Calculated properties

With DFT (PBEsol), we obtain for UCd2P2O10 (C2/m) a hole mass (harmonic mean over directions) of 1.635 m_e, a shear modulus (Hill average) of 35.95 GPa, a Young's modulus (Hill average) of 92.61 GPa, a Poisson's ratio (Hill average) of 0.288, a longitudinal speed of sound in a polycrystal of 4.771 km/s and a transverse speed of sound in a polycrystal of 2.603 km/s.

In the lab, C2H5O3Re (P21/c) at ambient pressure shows a volume of 11.16 Å³/atom (150 K, diffraction). Calculations on C2H5O3Re (P21/c, #14) (at 6 GPa) with rVV10 yield a volume of 8.6 Å³ per atom.

Calculations on BiSb3P4S4 (P1, #1) with B3PW91 yield a computed band gap of 1.75 eV.

Calculations on Ag2FeSnS4 (Fmm2) with DFT-LDA yield a largest spin moment on one atom of 2.884 μB.

Calculations on AlYGeO5 (Pbam, #55) (ε_biax = +3% in the (010) plane) with HSE06 hybrid DFT yield a computed band gap of 5.68 eV.

With SevenNet-l3i5 (machine-learned potential), we obtain for ZnHg2CdTe4 (I-4, #82) a formation energy of -0.32 eV per atom.

Calculations on Mo2Ti4W2Ta (C2/m, #12) with HSE06 hybrid DFT yield a density of states within about 0.2 eV of the Fermi level of 0.813 states/eV per atom.

In the lab, HgKCl3 (phase not stated) shows a formation enthalpy of -671.1 kJ/mol. Calculations on HgKCl3 (Pm-3m, #221) with DFT (PBEsol) yield a formation energy of -1.17 eV per atom.